Calculated properties

PBEsol run on TaNbN(11-20) surface [P3m1, trigonal], thickness t = 4.6 Å finished: mean nearest-neighbour distance = 2.056 angstrom, vertical distance between the film's topmost and bottommost nuclei = 2.989 angstrom, separation of the closest pair of atoms = 2.004 angstrom
SevenNet-l3i5 (machine-learned potential) run on Mn2FeSn [Ama2] finished: K_0 = 131 GPa
PBEsol run on Cd6S3SeTe2 [P3m1, trigonal], Mn_{Cd} (site 6 of 6), 1 out of 18 (remark: doubtful: the moment doesn't fit the electron count, so bands are partly filled on this k-mesh) finished: total spin moment m_s of the cell = 4.893 μB, largest on-site spin moment = 3.986 μB
r2SCAN+rVV10 run on Sr3MgNb2O9 [P-3m1, trigonal] finished: formation energy = -3.27 eV/atom
r2SCAN run on SiCO4 [C2221, orthorhombic] finished: m_h* (harmonic average over directions) = 1.940 m_0, highest Γ-point phonon frequency of the simulation cell = 1223 1/cm, mixing energy relative to SiO2 and CO2 in the P41212 structure = 13.45 meV per atom
PBEsol run on Au2CuSn(1 1 0) surface [P4mm, tetragonal], thickness t = 10.1 Å finished: computed band gap E_g = 0.00 eV
PBEsol run on Nb2CSn MAX phase [P63/mmc], P substituting for C, 1 in 8 finished: unit cell dimension a = 3.276 angstrom, cell length c = 13.70 angstrom, average distance from the dopant site to its 6 nearest neighbors = 2.360 angstrom, volume change per atom = 2.401 %
PBE run on NbV2Si6(0 0 1) surface [C222, orthorhombic], thickness t = 12.9 Å finished: E_surf = 2.18 J m⁻²
MACE-MPA-0 (machine-learned potential) run on Al3P2As(11-20) surface [P3m1, trigonal], thickness t = 7.8 Å finished: E_surf = 0.75 J m⁻²
PBE run on IrCu(1 1 0) surface [P4/mmm, tetragonal], thickness t = 3.8 Å (remark: doubtful: it includes the strain energy of another functional's geometry) finished: E_surf = 2.21 J m⁻²
PBEsol run on SnGe(10-10) surface [P63mc, hexagonal], 7.5-Å-thick slab passivated with hydrogen finished: valence band maximum below the vacuum level = 4.50 eV
PBE+D3(BJ) run on Bi2Sb6SeSTe10 [Pm, monoclinic] finished: mixing energy relative to BiSb3SeTe5 and BiSb3STe5 in the Cm structure = 1.328 meV per atom
PBE run on TaNb3V2N6 [P3m1, trigonal], W_{Nb} (site 2 of 3), W doping level: 11.1% finished: average DOS within approximately ±0.4 eV of the Fermi level = 0.146 states/eV per atom
PBEsol run on Ti3W3Sb2 [R32], neutral W vacancy, 32-atom cell finished: average outward displacement of the defect's nearest neighbors = 0.009 angstrom, max. displacement of host atoms = 0.097 angstrom
PBE run on L12 AuPd3(1 1 1) surface [Pm-3m, cubic], thickness t = 11.3 Å (remark: doubtful) finished: average DOS within approximately ±0.2 eV of the Fermi level = 1.446 states/eV per atom
PBEsol run on Fe6PtPd [P4/mmm, tetragonal], Ru_{Fe} (next to 8 Fe and 4 Pt), Ru doping level: 16.7% finished: average DOS within approximately ±0.4 eV of the Fermi level = 1.246 states/eV per atom, degree of spin polarisation around E_F = -9.06 %, total spin moment m_s of the cell = 11.97 μB, largest on-site spin moment = 2.623 μB
MACE-MPA-0 (machine-learned potential) run on CuHf2Sb3 [P-4m2, tetragonal], Va_{Hf}⁰, 24-atom cell, μ_i = μ_i(pure element) finished: ΔE_f = 2.31 eV
PET-MAD-S 1.6 (machine-learned potential) run on CuSi2P3(11-20) surface [P3m1, trigonal], thickness t = 3.7 Å finished: E_surf = 0.53 J m⁻²
PBE run on RuRhAl [I4mm, tetragonal], Va_{Ru}⁰, 27-atom cell, μ_i = μ_i(pure element) finished: ΔE_f = 0.67 eV
PBE run on NaBiS2(11-20) surface [R-3m, rhombohedral], thickness t = 8.1 Å finished: computed band gap E_g = 1.89 eV [measured: NaBiS2 (alloy, Fm-3m): band gap 1.4 eV (nanostructure, optical absorption)]
PBEsol run on Ta2HfSi6 [C222], (001) surface, 13.3 Å film finished: computed band gap E_g = 0.00 eV
PBE run on GaAlO3 [R3, rhombohedral], N_{O} (site 2 of 2), 1 out of 24 finished: total spin moment m_s of the cell = 1 μB, largest on-site spin moment = 0.635 μB
optB88-vdW run on MoPBr [P63mc, hexagonal], ultrathin sheet, 1-layer (remark: doubtful: it includes the strain energy of another functional's geometry) finished: formation energy = -0.23 eV/atom
PW91 run on NbN, (10-10) film, about 8 Å thick, with Hf for the outermost Nb finished: average DOS within approximately ±0.2 eV of the Fermi level = 0.377 states/eV per atom
LDA run on HfSnS2Se2 [P2/m], sheet, 2 layers finished: vacuum work function = 6.12 eV
r2SCAN run on CaCH2O3Cl [C2/m, monoclinic], Te_{Cl}, 1 out of 4 finished: total spin moment m_s of the cell = 1 μB, largest on-site spin moment = 0.465 μB
rVV10 run on PtNiSi2(1 0 0) surface [Pmn21, orthorhombic], thickness t = 5.2 Å finished: vacuum work function = 4.84 eV
PBE run on Hf3ZnN [Cmcm, orthorhombic], O_{N}, 1 out of 6 finished: average DOS within approximately ±0.4 eV of the Fermi level = 0.595 states/eV per atom
PBE+D3(BJ) run on InGaSeTe [R3m, rhombohedral] finished: m_h* (harmonic average over directions) = 0.124 m_0
PBE run on ZrVSi [P4/nmm], (100) surface, 7.4 Å film finished: mean nearest-neighbour distance = 2.571 angstrom, vertical distance between the film's topmost and bottommost nuclei = 5.583 angstrom, separation of the closest pair of atoms = 2.506 angstrom
PBE+D3 run on BiSbSe2Te [C2/m, monoclinic], ultrathin sheet, 1-layer finished: electron affinity (EA) = 4.44 eV
PBE run on ZrS2, As_{S} in a sheet, +1% in-plane biaxial strain, 4.17% As doping finished: distance between the outermost atomic planes = 3.112 angstrom, average distance from the dopant site to its 3 nearest neighbors = 2.723 angstrom, relative variation of the area per atom = 0.000 %